Calculated properties

AlInY$_6$N$_8$ [C2/m, no. 12], uniaxial strain ∥ [100]: +0.75% by DFT (r2SCAN) → energy difference ΔE with respect to the unstrained lattice 0.748 meV/atom, applied uniaxial stress (σ > 0 for tension) 2.354 GPa
GaCaGeH [P3m1, no. 156], biaxial ε$_∥$ = +2%, (0001) plane by DFT (r2SCAN) → calculated E$_g$ 0.59 eV
cubic strontium hafnate by DFT (LDA) → calculated minimum direct band gap 3.949 eV [measured: SrHfO3 (Pnma): band gap = 6.1 eV (film, spectroscopic ellipsometry)]
LuPd3 [Pm-3m] by DFT-PBE (remark: doubtful) → D(E) averaged from about 0.2 eV below to about 0.2 eV above E$_F$ 0.569 states/eV per atom
NiFeP [Pm, no. 6], (010) in-plane biaxial strain of +2%, no out-of-plane cell relaxation by DFT-PBE → total magnetic moment per atom 0.38 μB/atom
cubic NbSrO$_3$, biaxial ε$_∥$ = -1%, (001) plane by PET-MAD-S 1.6 (machine-learned potential) → energy difference ΔE with respect to the unstrained lattice 3.418 meV/atom, mean in-plane stress σ$_∥$ (positive = tensile) -4.244 GPa
TiHfMgO$_5$ [Amm2, no. 38], uniaxial strain ∥ [001]: -2.4% by SevenNet-0 (machine-learned potential) → energy difference ΔE with respect to the unstrained lattice 4.145 meV/atom, applied uniaxial stress (σ > 0 for tension) -4.327 GPa
Ni$_3$Pd$_2$Co [Amm2, no. 38], biaxial ε$_∥$ = -3.6%, (001) plane by vdW-DF-cx → total magnetic moment per atom 0.73 μB/atom
indium(III) nitride [F-43m, no. 216] by rev-vdW-DF2 → V/N 16.2 Å³/atom [measured: InN (P63mc): volume = 15.39 Å³/atom (diffraction)]
NiMo$_3$ [Pm-3m, no. 221] by DFT (r2SCAN) → formation energy 0.15 eV per atom
In2AlGaN3As [Amm2, no. 38] by DFT (LDA) → V/N 15.5 Å³/atom
GaKSTe [R3m, no. 160] by DFT-PBEsol → CBM effective mass 0.12 m0
Al$_3$CuAg [P2/m, no. 10], uniaxial strain ∥ [100]: +0.5% by DFT (LDA) → D(E) averaged from about 0.2 eV below to about 0.2 eV above E$_F$ 0.271 states/eV per atom
WTiS$_3$Te [P3m1, no. 156] by DFT-PBE → D(E) averaged from about 0.2 eV below to about 0.2 eV above E$_F$ 0.574 states/eV per atom, spin polarization P close to the Fermi level 45.84 %, largest atomic spin magnetic moment 0.464 μB
B2 RuSc, at a pressure of 4 GPa by TPSS → D(E) averaged from about 0.2 eV below to about 0.2 eV above E$_F$ 0.821 states/eV per atom, mean Fermi velocity ⟨v$_F$⟩ 5.661 10⁵ m/s
ZrSe2 [Fm-3m] by MACE-MPA-0 (machine-learned potential) → formation energy -1.05 eV per atom